In experiments on Nd2CuO4 (I4/mmm), the volume is 13.45 Å³/atom (20 K, diffraction). At the r2SCAN level, Nd₂CuO₄ (I4/mmm) shows a mean atomic volume of 13 A^3/atom.
At the PBE level, the (110) surface of KNaGeF₆ (F4̄3m) (11.7 Å thick film) shows an avg. NN distance rNN of 1.980 Å, a slab thickness d between the centres of the outermost atoms of 11.28 Å and a minimum distance between any two atoms of 1.795 Å.
According to PBE, As-site C (C_As) (site 2 of 2) in Al₄PAs₃ (Amm2) (5.56% C substitution) has a calculated largest energy gap near the Fermi level of 1.176 eV and a calculated gap between the highest occupied and lowest unoccupied levels of 0.000 eV.
According to r2SCAN, the (010) surface of MgZnO₂ (Cmmm) (7.8 Å thick film) has an E_surf of 3.5 J m-2.
At the r2SCAN level, PdSe2 (Pa-3) shows an electronic DOS in a window of about ±0.4 eV centered on the Fermi energy of 0.540 states/eV per atom.
At the r2SCAN level, ZrTiNbN₃ (Imm2) shows a lattice parameter a of 3.117 Å, a b-axis length of 4.412 Å and a unit-cell edge length c of 9.423 Å.
At the PBE level, MgPb₄SnS₆ (P2/m) shows a lattice parameter a of 7.184 Å, a b-axis length of 4.137 Å, a unit-cell edge length c of 10.19 Å, a ρ_calc of 6.385 g cm⁻³, an avg. NN distance rNN of 2.844 Å and a cell angle beta (conventional cell) of 90.21 deg.
In experiments on SiO2 (phase not stated), the electron affinity is 0.9 eV. According to HSEsol, the (100) surface of stishovite (SiO2) (P42/mnm) (4.2 Å film) has an E_vac − E_CBM of 3.7 eV.
According to MACE-MPA-0 (machine-learned potential), Bi6Sb2AsPO8Cl2 (P1) has a mean atomic volume of 20 A^3/atom.
According to SevenNet-l3i5 (machine-learned potential), Mg₃ZnF₈ (Immm) has a G_VRH of 45.51 GPa, a modulus of elasticity (Hill average) of 117.0 GPa, an ω_max(Γ) of the simulation cell of 493.0 1/cm, a mixing enthalpy with respect to P42/mnm MgF₂ and P42/mnm ZnF₂ of 1.540 meV per atom, a ν_VRH of 0.285 and a longitudinal wave velocity of the polycrystalline aggregate of 6.599 km s⁻¹.
According to PET-OMat-S (machine-learned potential), the (100) surface of BaIn2SiGe (I4mm) (4.6 Å film) has an E_surf of 0.4 J m-2.
At the r2SCAN level, the (110) surface of L10 PdNi (9.4 Å thick film) (remark: doubtful: it includes the strain energy of another functional's geometry) shows an E_surf of 1.9 J m-2.